Simulation summary

With r2SCAN+rVV10, we obtain for Cs2S3 (Cmc21) a calculated electronic band gap of 1.6 eV.
Calculations on B27-titanium monoboride with time-dependent r2SCAN yield an energy loss at the strongest EEL peak by time-dependent density functional theory of 21.5 eV.
With r2SCAN+U, we obtain for CaV4O10 (P-1) a calculated min. direct gap of 1.42 eV.
Calculations on the (100) surface of Ca3CdO4 (Pmmn) with r2SCAN+rVV10 yield a valence band maximum below the vacuum level of 4.5 eV.
When Cu2ZnSnS4 (I-4) is measured, the electronic permittivity is 7.2 (room-temperature ellipsometry). With HSE06, we obtain for wurtzstannite CZTS an ε_inf of 6.50, a wavenumber of the lowest optical phonon at the Γ point of 58 cm-1 and a highest Γ-point phonon frequency including LO–TO splitting of 376 cm-1.
With r2SCAN, we obtain for a Nd2C2S(31-1) slab (C2/c) a work function φ of 2.4 eV.
Calculations on Ba2GdNbO6 (I4/m) (gap: own) with r2SCAN, with independent particles yield a thickness for OD 3 at 193 nm of 181 nm, a thin-film refractive index (n) at λ = 193 nm of 2.22 and a film extinction coefficient at 193 nm of 0.58.
Calculations on BaCrF5 (P212121) with HSE06 yield a calculated electronic band gap of 5.8 eV.
Measurements on Co2NbAl (Fm-3m) find a saturation moment per atom of 0.338 μB (at 4.2 or 5 K). Calculations on Heusler Co2NbAl (Fm-3m) with r2SCAN yield a magnetization M of 0.5 Bohr magnetons per atom.
Calculations on Mg2In2S5 (P-3m1) with HSE06 yield a calculated min. direct gap of 2.09 eV.
With BSE on r2SCAN, we obtain for Li2Ca3Zn2P4 (P-3m1) a P K-edge linear dichroism of 0.09 Mb and a BSE core-exciton binding energy of the first P K-edge peak of -1.3 eV.
With spin-polarised G0W0@r2SCAN, we obtain for double perovskite Ba2NiMoO6 (Fm-3m) (start: r²SCAN) a G0W0 quasiparticle energy of the lowest unoccupied d level measured from E_C (r2SCAN start) of 0.00 eV.
With the Boltzmann equation for a metal (on r2SCAN's electron-phonon coupling, with PBEsol's spin-orbit correction), we obtain for LaPtGa3 (I4mm) an electron MFP at 300 K of 6.2 nm, a phonon-limited electrical resistivity at 300 K of 28.37 μΩ·cm, a r2SCAN resistivity of a square wire of width 8 nm at 300 K, including any spin-orbit correction of 43.0 μΩ·cm, an electron Drude lifetime τ_D at T = 300 K from r2SCAN, with spin–orbit correction if any of 8.4 fs, a r2SCAN electrical resistivity anisotropy ratio (max/min, including any SOC correction) of 1.38 and a phonon-limited resistivity at 300 K along the most conductive direction (r2SCAN, with any spin-orbit correction) of 25.75 μΩ·cm.
Calculations on the (021) surface of Sc2Co3Si5 (Ibam) with r2SCAN yield a work function φ of 4.5 eV.
With anisotropic Eliashberg theory in r2SCAN, we obtain for Sr2Ho3Se6 (C2/m) a Tc within anisotropic Migdal-Eliashberg theory at the r2SCAN level of 0.0 K.
With r2SCAN, we obtain for Heusler Rh2MnAl an average C_abs/V of a small sphere in water (λ = 400–700 nm) of 14.6 μm² per μm³.
Calculations on Cd4Se3S (Pmn21) with r2SCAN yield a formation energy of -0.8 eV/atom.
Calculations on Sr2Ga (Pnma) with PBEsol yield a bulk modulus B of 23 GPa.
Calculations on Dy2Ni3Ga5 (Ibam) with r2SCAN yield a bulk modulus B of 115 GPa.
With r2SCAN with the gap of HSE06, with independent particles, we obtain for InAsS3 (Cmc21) a largest principal static electronic refractive index n(0) of 3.37 and a single-oscillator energy E_0 of 4.0 eV.
Calculations on Mg3Ni2O6 (C2/m) with r2SCAN yield a maximum local magnetic moment of 0.87 μ_B, a magnetisation μ_0M of 0.00 T and an E(lowest non-FM order) − E(FM) of -4 meV per magnetic atom.
With G0W0@r2SCAN, before the exciton, we obtain for Ca2SnO4 (calcium orthostannate) (Pbam) a calculated G0W0 band gap without excitonic effects of 5.18 eV.
With HSE06, we obtain for MgAl10O16 (R3m) a lattice thermal conductivity along the most conductive direction at 300 K from the Boltzmann transport equation with HSE06 of 25.72 W m-1 K-1 and a relative increase in HSE06 κ_ph at T = 300 K with all elements monoisotopic of 0.25 %.
Calculations on Na3LaO3 (Pm-3m) with r2SCANh yield a volume per atom of 16 Å³ per atom.